r2SCAN run on inverse perovskite La3InO finished: a = 5.085 angstrom [experiment: a = 5.19 Å (powder)]
r2SCAN run on HfZr6In in P-6m2 finished: a = 6.405 angstrom, lattice constant c = 5.157 angstrom
r2SCAN run on Pd2BiO4 in P-1, substitutional In impurity at the Bi site, 1 out of 4 finished: a = 5.616 angstrom, b-axis lattice constant = 6.142 angstrom, lattice constant c = 6.385 angstrom, average distance from the impurity site to the 7 nearest atoms = 2.344 angstrom, volumetric strain based on volume per atom = -2.493 %
r2SCAN run on cubic tungsten(VI) oxide finished: a = 3.808 angstrom [experiment: a = 3.772 Å (powder)]
r2SCAN run on PdNi4In in F-43m, Cu substituting for Ni, 3.12% Cu finished: a = 6.719 angstrom, average distance from the impurity site to the 6 nearest atoms = 2.393 angstrom, volumetric strain based on volume per atom = 0.176 %
r2SCAN run on Ti2In in I4/mmm finished: a = 3.326 angstrom, lattice constant c = 9.960 angstrom, crystallographic density D_x = 6.346 g/cm^3, mean NN distance = 2.840 angstrom, average nearest-neighbor distance around Ti (CN = 4) = 2.800 angstrom
r2SCAN run on FeIr4Co3 in C2/m, Ni substituting for Ir, 1 in 16 (remark: doubtful) finished: a = 5.349 angstrom, b-axis lattice constant = 5.351 angstrom, average distance from the impurity site to the 12 nearest atoms = 2.582 angstrom
r2SCAN run on Mg6In2N in P4/mmm, substitutional Al impurity at the In site, 1 out of 8 finished: a = 4.402 angstrom, lattice constant c = 8.780 angstrom, average distance from the impurity site to the 12 nearest atoms = 3.081 angstrom, volumetric strain based on volume per atom = -0.671 %
r2SCAN run on Zr6VSb2 in P31m finished: a = 7.764 angstrom, lattice constant c = 3.768 angstrom
r2SCAN run on ordered Hf0.5Zr2.5Ru2 in P4/mmm, substitutional Pt impurity at the Ru site (site 1 of 2), Pt doping level: 25% finished: a = 3.277 angstrom, lattice constant c = 17.32 angstrom, average distance from the impurity site to the 8 nearest atoms = 2.875 angstrom, volumetric strain based on volume per atom = 1.499 %
r2SCAN run on SiBiTe3, freestanding sheet finished: a = 7.333 angstrom, out-of-plane distance between the outermost atoms = 3.974 angstrom
PBEsol run on perovskite-type CeRh3B finished: a = 4.178 angstrom, crystallographic density D_x = 10.47 g/cm^3, mean NN distance = 2.262 angstrom, average nearest-neighbor distance around Rh (CN = 2) = 2.089 angstrom [experiment: a = 4.176 Å (diffraction)]
PBEsol run on Cr3Ni5 in Cmmm, substitutional Cu impurity at the Ni site (site 1 of 3), 1 out of 20 (remark: doubtful) finished: a = 6.974 angstrom, b-axis lattice constant = 7.200 angstrom, lattice constant c = 3.443 angstrom, average distance from the impurity site to the 12 nearest atoms = 2.503 angstrom, volumetric strain based on volume per atom = 0.444 %
r2SCAN run on Sc5Co2Te in Fmmm, Ta substituting for Sc (4-fold site), 1 in 20 finished: a = 9.539 angstrom, b-axis lattice constant = 9.630 angstrom, lattice constant c = 13.74 angstrom, average distance from the impurity site to the 4 nearest atoms = 2.434 angstrom, volumetric strain based on volume per atom = -0.722 %
r2SCAN run on La3GeS2 in P-3m1, substitutional Bi impurity at the Ge site, 1 out of 4 finished: a = 4.318 angstrom, lattice constant c = 10.40 angstrom, average distance from the impurity site to the 6 nearest atoms = 3.159 angstrom, volumetric strain based on volume per atom = 1.350 %
r2SCAN run on Pb7S2Se3Te2 in P-1, Cl substituting for Se (site 1 of 2), 1 in 6 finished: a = 4.427 angstrom, b-axis lattice constant = 7.703 angstrom, lattice constant c = 13.14 angstrom, average distance from the impurity site to the 6 nearest atoms = 3.205 angstrom, volumetric strain based on volume per atom = 0.812 %